DFT-LDA gives AlGaSb$_2$ in #166 a V/N of 22.8 Å3/atom.

Stillinger-Weber (force field) gives zinc-blende ZnTe (-2.4% isotropic strain within the (001) plane) an E$_{strain}$ of 7.322 meV/atom and a mean biaxial stress (tension positive) of -1.805 GPa.

MACE-MPA-0 (machine-learned potential) gives BeZnS2 in P-4m2 (-3.6% uniaxial strain along [001]) an E$_{strain}$ of 5.125 meV/atom and a uniaxial stress (tension positive) of -2.547 GPa.

GLLB-SC predicts that Sr2ZnN2 in I4/mmm (at 10 GPa) has a calculated electronic band gap of 2.16 eV.

AM05 predicts that wurtzite AlP in #186 has an electron effective mass of 0.32 m0.

DFT (PBE) predicts that WSi$_2$Ru in #225 has an average DOS within approximately ±0.2 eV of the Fermi level of 0.893 states/eV per atom, a Fermi-surface average of v$_F$ of 4.479 10⁵ m/s, a G$_H$ of 57.62 GPa, an isotropic Young's modulus in the Voigt–Reuss–Hill (VRH) scheme of 159.7 GPa, a single-crystal elastic constant C11 of 347.8 GPa and a single-crystal elastic constant C12 of 175.2 GPa.

HSE06@PBE gives CdCl$_2$ in #58 a calculated electronic band gap of 4.01 eV. In experiments on CdCl2 (phase not stated), the band gap is 6.7 eV (35 K, approximate, onset of interband transition above exciton peak, reflectance).

GFN1-xTB (tight binding) gives zinc-blende AlAs (-0.75% isotropic strain within the (110) plane) a lowest optical phonon frequency at Γ (imaginary shown as negative) of 341.7 1/cm.

PBE+D3(BJ) gives brucite MgH2O2 in P-3m1 a single-crystal elastic constant C33 of 76.82 GPa, a single-crystal elastic constant C44 of 29.00 GPa and a Poisson's ratio (Hill) of 0.199. Measurements on it find a C33 of 46.3 GPa (brucite, trigonal, single crystal, 300 K, Brillouin scattering) and a C44 of 21.7 GPa (brucite, trigonal, single crystal, 300 K, Brillouin scattering).

DFT (PBEsol) predicts that L10 CuNi has a theoretical density of 9.418 g/cc, an average nearest-neighbor distance of 2.465 Å, a lattice parameter along the a axis of 2.465 Å, a c-axis lattice parameter of 3.547 Å and a ⟨d⟩ from the Ni site to its 12 NNs of 2.479 Å.

DFT (PBEsol) predicts that Hf$_2$TaN$_3$ in #187 has a phonon-limited basal-plane resistivity at room temperature of 29.18 μΩ·cm, a phonon-limited electrical resistivity ρ$_c$ at room temperature of 54.07 μΩ·cm, a λ$_e$-ph of 0.598 and an electron mean free path at room temperature of 3.409 nm.

DFT (PBE) predicts that hcp Sc in P63/mmc (at 2 GPa) has an average DOS within approximately ±0.2 eV of the Fermi level of 1.851 states/eV per atom and a Fermi-surface average of v$_F$ of 2.539 10⁵ m/s.

DFT (PBE) gives Zr$_2$CN in #123 an average DOS within approximately ±0.2 eV of the Fermi level of 0.255 states/eV per atom and a Fermi-surface average of v$_F$ of 7.958 10⁵ m/s.

PET-OMAD-S (machine-learned potential) gives Zn$_2$CaAs$_2$ in #164 a single-crystal elastic constant C44 of 26.87 GPa, a Poisson's ratio (Hill) of 0.262, a longitudinal wave velocity of the polycrystalline aggregate of 4.577 km/s, a polycrystalline transverse sound velocity of 2.600 km/s and a Debye temperature from elastic wave velocities of 315.2 K.

PBE0@PBE predicts that zinc-blende GaP in F-43m (at 1.5 GPa) has a calculated electronic band gap of 2.87 eV. When GaP (F-43m) is measured, the band gap is 2.3 eV (p-type).

WC predicts that frankdicksonite (BaF$_2$) (-3% (111) biaxial strain, out-of-plane dimension fixed) has an E$_{strain}$ of 16.82 meV/atom and a mean biaxial stress (tension positive) of -4.897 GPa.